Calculated properties

When LiAsSe$_{2}$ (C2/m) is calculated with DFT (PBEsol), the lowest optical phonon at the zone centre (negative if imaginary) is 66.27 cm⁻¹. When GaCuO$_{2}$ (R3m) is calculated with WC, the density of states within about 0.2 eV of the Fermi level is 0.355 states/eV per atom and the mean Fermi velocity is 1.803 10⁵ m/s. When ordered TaW$_{0.25}$Mo$_{0.75}$N$_{2}$ (C2/m) (+1.5% biaxial strain in the (010) plane) is calculated with DFT (r2SCAN), the density of states within about 0.4 eV of the Fermi level is 0.408 states/eV per atom, the energy relative to the unstrained cell is 9.889 meV/atom and the mean in-plane stress, positive in tension is 9.870 GPa. When ordered Zr$_{0.75}$Ti$_{0.25}$O$_{2}$ (Amm2) (-1% uniaxial strain along [100]) is calculated with optB88-vdW, the mean electron mass is 2.39 m_e. We ran PW91 on ZnCu$_{2}$Ni (P4/mmm) and found that its density of states within about 0.2 eV of the Fermi level is 0.289 states/eV per atom and its mean Fermi velocity is 6.246 10⁵ m/s. When LuYO$_{3}$ (P3m1) (on the lattice of LaLuO3) is calculated with hybrid DFT (HSE06), the computed band gap is 5.4 eV. When InB2As3 (P-6m2) is calculated with PBE+D3(BJ), the lattice constant a is 3.411 Å, the lattice constant c is 21.79 Å, the density is 5.464 g/cm³, the mean distance to the nearest neighbour is 2.172 Å, the shortest distance from As to its first shell of neighbours is 1.969 Å and the longest distance from As to its first shell of neighbours is 2.719 Å. When AuMgPb8 (C222) is calculated with DFT (PBE), the density is 10.12 g/cm³, the mean distance to the nearest neighbour is 3.014 Å, the lattice constant a is 7.151 Å, the lattice constant b is 12.01 Å, the lattice constant c is 7.178 Å and the mean distance from the Mg site to its 8 nearest neighbours is 3.141 Å. When VO$_{2}$ (I4/mmm) is calculated with PET-OMat-S (machine-learned potential), the volume is 25 Å³/atom. As measured, VO2 (P21/c) has a volume of 9.84 Å³/atom (diffraction). When Pb2ZrNbO6 (P4/mmm) is calculated with WC, the density of states within about 0.2 eV of the Fermi level is 0.371 states/eV per atom. We ran DFT (PBE) on LiAu (P6$_{3}$/mmc) and found that its volume is 19 Å³/atom. When Nb3Mo (Fm-3m) is calculated with MACE-MPA-0 (machine-learned potential), the energy of formation is -0.1 eV/atom. When Sn$_{2}$VS$_{2}$Se$_{4}$ (Cm) (+2.25% biaxial strain in the (001) plane, other dimensions held) is calculated with PBE+D3(BJ), the mean distance to the nearest neighbour is 2.553 Å, the shortest distance from V to its first shell of neighbours is 2.307 Å and the longest distance from V to its first shell of neighbours is 2.611 Å. When ordered AuBr$_{0.5}$I$_{0.5}$ (Amm2) (-1% biaxial strain in the (010) plane) is calculated with PBE+D3(BJ), the longest distance from I to its first shell of neighbours is 2.668 Å and the strain normal to the (010) plane is 0.326 %. We ran DFT (PBEsol) on trigonal K$_{2}$GeF$_{6}$ (+0.75% uniaxial strain along [0001]) and found that its volume is 14 Å³/atom. As measured, unstrained K2GeF6 (P-3m1) has a volume of 14.13 Å³/atom (diffraction). When PbZrO2Se (P4/mmm) (at 10 GPa) is calculated with DFT (PBEsol), the lattice constant a is 4.063 Å, the lattice constant c is 5.195 Å, the density is 7.929 g/cm³, the mean distance to the nearest neighbour is 2.313 Å, the shortest distance from O to its first shell of neighbours is 2.031 Å and the longest distance from O to its first shell of neighbours is 2.031 Å. We ran GFN1-xTB (tight binding) on a 2D form of WNbS$_{2}$Se$_{2}$ (+1.5% biaxial strain in its plane) and found that its density of states within about 0.2 eV of the Fermi level is 0.781 states/eV per atom, its energy relative to the unstrained cell is 4.168 meV/atom and its mean in-plane stress, positive in tension is 1.224 N/m. When ordered Ba$_{0.5}$Sr$_{0.5}$HfO$_{3}$ (P4/mmm) is calculated with HSE06@PBE, the computed band gap is 5.5 eV. We ran DFT (PBEsol) on TaNaO$_{2}$S (P4/mmm) (remark: without LO-TO splitting) and found that its top optical phonon is 499 cm-1. When PdAgKBr$_{4}$ (Pmmm) is calculated with PET-MAD-S 1.6 (machine-learned potential), the energy of formation is -0.9 eV/atom. When AgCo (P$\bar{6}$m2) (-1.2% uniaxial strain along [1-100]) is calculated with DFT (PBE), the computed band gap is 0.0 eV. When PbSiC$_{2}$ (P3m1) is calculated with rSCAN, the computed smallest direct gap is 0.558 eV. We ran r²SCAN+D3(BJ) on ZnSnO$_{2}$ (P2$_{1}$/m) and found that its energy of formation is -1.4 eV/atom. When CaLiP (P$\bar{6}$2m) (-1% biaxial strain in the (0001) plane) is calculated with HSE06@PBE, the computed band gap is 2.3 eV. We ran HSE06@PBE on ordered Mg$_{0.5}$Zn$_{0.5}$O (P3m1) and found that its computed band gap is 3.6 eV. When Mg0.5Zn0.5O (alloy, P63mc) is measured, the band gap is 4.5 eV (film). When Zr4MoN5 (R-3m) is calculated with DFT (PBE), the volume is 12 Å³/atom. When Cu2AsBr (P3m1) (+1.5% uniaxial strain along [11-20]) is calculated with PBE+D3(BJ), the volume is 20 Å³/atom. We ran HSE06@PBE on cubic ZrBaO$_{3}$ (+1% uniaxial strain along [111], other dimensions held) and found that its computed band gap is 4.9 eV. Experimentally, unstrained ZrBaO3 (Pm-3m) has a band gap of 4.97 eV (powder, 295 K, diffuse reflectance). When Ga3AlPAs3 (R3m) is calculated with DFT (PBEsol), the lattice constant a is 3.967 Å, the lattice constant c is 38.88 Å, the density is 4.625 g/cm³, the mean distance to the nearest neighbour is 2.413 Å, the shortest distance from Ga to its first shell of neighbours is 2.356 Å and the longest distance from Ga to its first shell of neighbours is 2.452 Å. When B1 LaP (-1.5% biaxial strain in the (001) plane) is calculated with DFT (PBEsol), the energy relative to the unstrained cell is 8.104 meV/atom and the mean in-plane stress, positive in tension is -3.264 GPa. When spinel Si$_{3}$N$_{4}$ is calculated with GLLB-SC (remark: doubtful), the hole mass (harmonic mean over directions) is 0.793 m_e. We ran DFT (PBEsol) on a 2D form of ordered MnSe$_{0.75}$Te$_{0.25}$ (+1.5% uniaxial strain along a shortest lattice vector, other dimensions held) (remark: doubtful) and found that its work function is 4.2 eV.